Calculated properties

crystal & symmetry & system & lab value & theory & net magnetic moment μ [μB/atom] \\
\hline
MgFeO$_2$ & Pmmm & under biaxial strain of +1% in the (001) plane & - & r²SCAN & 0.00 \\
MnCoAs & P4/nmm & - & - & AM05 & 1.03 \\
spinel CdCr$_2$Se$_4$ & Fd$\bar{3}$m & - & saturation moment per atom = 0.8571 μB (powder, SQUID magnetometry at low temperature) & DFT-LDA & 0.86 \\
FeCoPdNi & Pmmm & - & Fe0.25Co0.25Ni0.25Pd0.25 (alloy, Fm-3m): saturation moment per atom = 1.458 μB (50 K, isothermal magnetization curve) & r²SCAN & 1.46 \\
MnMoO$_3$F$_2$ & Cmcm & - & - & r²SCAN & 0.00 \\
LiNbO3-type NiTiO$_3$ & - & under biaxial strain of +2% in the (0001) plane & unstrained NiTiO3 (R-3): saturation moment per atom = 0.446 μB (in a saturating field, 1.5 K, pulsed-field magnetisation) & r²SCAN & 0.00 \\
FePt$_2$Co & Pmmm & - & - & DFT-LDA & 1.40 \\
Fe$_2$CoPtNi$_4$ & Pmmm & sheared by +2.25% between the [100] and [010] axes & - & LAK & 1.42 \\